Computed values

At the OFR2 level, L21 Ni2TiSn shows a ΔEf of -0.44 eV atom⁻¹. Experiment gives it a formation enthalpy of -187 kJ/mol (298 K, direct reaction calorimetry).

According to B3LYP, alpha-quartz germanium oxide [P3121, No. 152] has a ΔEf of -1.71 eV atom⁻¹. Measurements on it find a formation enthalpy of -557.82 kJ/mol (hexagonal, 298 K).

At the DFT-PBEsol level, γ'-molybdenum monocarbide [P63/mmc, No. 194] shows a ΔEf of 0.00 eV atom⁻¹. Measurements on MoC (phase not stated) find a formation enthalpy of -2 kcal/mol, or -0.0434 eV/atom (298 K).

According to vdW-DF2, tetragonal Mn2Sb [P4/nmm] has a ΔEf of 0.16 eV atom⁻¹. Experiment gives it a formation enthalpy of -7.8 kcal/mol (298 K).

At the rev-vdW-DF2 level, tetragonal perovskite barium titanium oxide shows a ΔEf of -3.34 eV atom⁻¹. As measured, it has a formation enthalpy of -1659.8 kJ/mol, or -3.4405 eV/atom (298 K).

At the DFT-r2SCAN level, filled skutterudite LaRu4P12 shows a ΔEf of -0.77 eV atom⁻¹.

At the DFT-r2SCAN level, LuCo3 [R-3m, No. 166] shows a ΔEf of -0.15 eV atom⁻¹.

According to DFT (LDA), perovskite KZnF3 [Pm-3m] has a ΔEf of -2.77 eV atom⁻¹.